Calculated properties

cubic gallium antimonide
functional: r2SCAN
volume per atom: 29 Å³ per atom

TiRh (P4/mmm)
functional: PW91
volume per atom: 15 Å³ per atom
measured: volume = 14.60 Å³/atom (diffraction)

ordered Sc2Hf0.5Zr0.5O5 (Amm2), -1.5% biaxial strain in the (001) plane
functional: MACE-MPA-0+D3(BJ) (machine-learned potential)
volume per atom: 13 Å³ per atom

ordered Ba0.5Sr0.5HfO3 (P4/mmm)
functional: PET-OMat-S (machine-learned potential)
volume per atom: 14 Å³ per atom

hexagonal Mg2Ni (P6222), -1.2% biaxial strain in the (11-20) plane
functional: PET-OMat-S (machine-learned potential)
volume per atom: 17 Å³ per atom
measured: unstrained Mg2Ni (P6222): volume = 17.25 Å³/atom (diffraction)

copper gallium diselenide (CuGaSe2) (P63/mmc)
functional: LDA
volume per atom: 22 Å³ per atom
measured: CuGaSe2 (I-42d): volume = 21.76 Å³/atom (293 K, diffraction)

NbZr2W3N6 (P3m1)
functional: r2SCAN
volume per atom: 11 Å³ per atom

B2 ScRu (Pm-3m), at 16 GPa
functional: TPSS
volume per atom: 15 Å³ per atom
measured: ScRu (Pm-3m) at ambient pressure: volume = 16.43 Å³/atom (diffraction)

AsFLi4 (R-3m)
functional: PET-MAD-S 1.6 (machine-learned potential)
volume per atom: 13 Å³ per atom

rock-salt HfN (Fm-3m), at 6 GPa
functional: PBE
volume per atom: 11 Å³ per atom
measured: HfN (Fm-3m) at ambient pressure: volume = 11.53 Å³/atom (diffraction)

Ag3Pd (I4/mmm)
functional: PET-OMat-S (machine-learned potential)
volume per atom: 17 Å³ per atom

hafnium nitride chloride (HfNCl) (R-3m)
functional: MACE-MPA-0+D3(BJ) (machine-learned potential)
volume per atom: 17 Å³ per atom

MgNiO2 (C2/m)
functional: PET-OMat-S (machine-learned potential)
volume per atom: 10 Å³ per atom

ordered Zr0.5Ti0.5N (P-3m1)
functional: PBE
volume per atom: 11 Å³ per atom

HgSnZn2 (F-43m), at 4 GPa
functional: PBE
volume per atom: 20 Å³ per atom

barium antimonate (BaSb2O6) (P-31m), -2.4% biaxial strain in the (11-20) plane
functional: PBEsol
volume per atom: 15 Å³ per atom
measured: unstrained BaSb2O6 (P-31m): volume = 15.59 Å³/atom (294 K, diffraction)

beta-manganese dioxide
functional: PBEsol
remark: not the ground state
volume per atom: 9 Å³ per atom
measured: volume = 9.24 Å³/atom (diffraction)

trizinc diantimonide (Zn3Sb2) (Pn-3m), at 4.5 GPa
functional: PBEsol
volume per atom: 23 Å³ per atom

ordered W0.5Mo0.5 (Cmme), +3% biaxial strain in the (100) plane
functional: CHGNet 0.3.0 (machine-learned potential)
volume per atom: 16 Å³ per atom

CaGaO6SbSr (I-4)
functional: PBEsol
volume per atom: 12 Å³ per atom

α-lithium gallate, +1.2% uniaxial strain along [11-20]
functional: PBEsol
volume per atom: 9 Å³ per atom
measured: unstrained LiGaO2 (Pna21): volume = 10.75 Å³/atom (diffraction)

NiAs-type MgTe (P63/mmc)
functional: r2SCAN
volume per atom: 26 Å³ per atom
measured: MgTe (P63mc): volume = 33.00 Å³/atom (diffraction)

In2NP (P3m1)
functional: MACE-MPA-0 (machine-learned potential)
volume per atom: 21 Å³ per atom

ordered Zn0.5Hg0.5Se0.5Te0.5 (R3m)
functional: PBE+D3(BJ)
volume per atom: 28 Å³ per atom

aluminum tantalate (AlTaO4) (C2/m), -2.25% uniaxial strain along [010]
functional: PBEsol
volume per atom: 12 Å³ per atom
measured: unstrained AlTaO4 (C2/m): volume = 11.73 Å³/atom (diffraction)

In2YAlN4 (P3m1)
functional: PET-MAD-S 1.6 (machine-learned potential)
volume per atom: 15 Å³ per atom

ordered NbS1.5Te0.5 (P3m1)
functional: PBE+D3(BJ)
volume per atom: 20 Å³ per atom

L12 Pt3Sn (Pm-3m)
functional: MS2
volume per atom: 16 Å³ per atom
measured: volume = 16.00 Å³/atom (diffraction)

ordered Ga0.5Al0.5As (Cm), +1.6% uniaxial strain along [100]
functional: MACE-MPA-0+D3(BJ) (machine-learned potential)
volume per atom: 23 Å³ per atom

HINa2 (P4/mmm), at 1 GPa
functional: MACE-MPA-0 (machine-learned potential)
volume per atom: 24 Å³ per atom

C7Nb3Ta2V2 (R3m), -1% uniaxial strain along [0001]
functional: r2SCAN
volume per atom: 11 Å³ per atom

WMoS2Se2 (P3m1), -2% biaxial strain in the (0001) plane
functional: PBE+D3(BJ)
volume per atom: 18 Å³ per atom